Calculated properties

With DFT-PBEsol, we obtain for Pd<sub>2</sub>Pt<sub>7</sub>AuAg (Cm) ((010)-plane biaxial strain: +1%) a D(E) averaged from about 0.4 eV below to about 0.4 eV above E<sub>F</sub> of 1.292 states/eV per atom, a ΔE vs. the undeformed cell of 1.477 meV atom⁻¹ and a mean biaxial stress (tension positive) of 1.449 GPa. Calculations on BiO2 (P42/mnm) (started as rutile) with M06-SX yield a D(E) averaged from about 0.4 eV below to about 0.4 eV above E<sub>F</sub> of 0.243 states/eV per atom. With hybrid DFT (HSE06), we obtain for orthorhombic Al₄Cu₂WNb (C222) (P-4m2 order) a D(E) averaged from about 0.4 eV below to about 0.4 eV above E<sub>F</sub> of 0.444 states/eV per atom. With r²SCAN+SOC, we obtain for SrCaPd2CuGe3 (P1) a D(E) averaged from about 0.4 eV below to about 0.4 eV above E<sub>F</sub> of 0.507 states/eV per atom. With SCAN, we obtain for L10 PtCo (P4/mmm) (remark: not the ground state) a D(E) averaged from about 0.4 eV below to about 0.4 eV above E<sub>F</sub> of 0.645 states/eV per atom and a highest spin moment of any atom of 2.114 μ_B. Measurements on it find an ordered moment of 1.7 μB (for Co, on a powder). Calculations on ordered Al<sub>0.25</sub>Ga<sub>0.75</sub>SnS (Pm) (under 1.5 GPa pressure) with HSEsol (remark: doubtful: the cells may differ in a second way, such as a distortion that only some of them made, so their differences needn't come from the stated change) yield a D(E) averaged from about 0.4 eV below to about 0.4 eV above E<sub>F</sub> of 0.261 states/eV per atom. With r²SCAN+SOC, we obtain for PuCu<sub>2</sub>Si<sub>2</sub> (I4/mmm) a D(E) averaged from about 0.4 eV below to about 0.4 eV above E<sub>F</sub> of 0.682 states/eV per atom, a highest spin moment of any atom of 4.834 μ_B and a largest orbital moment magnitude on any atom of 1.641 μ_B. Calculations on Ni<sub>5</sub>Al<sub>6</sub> (Immm) with SCAN (remark: doubtful: the average over energy may be far from the value at the Fermi level itself, and can even change the other way) yield a D(E) averaged from about 0.4 eV below to about 0.4 eV above E<sub>F</sub> of 0.387 states/eV per atom.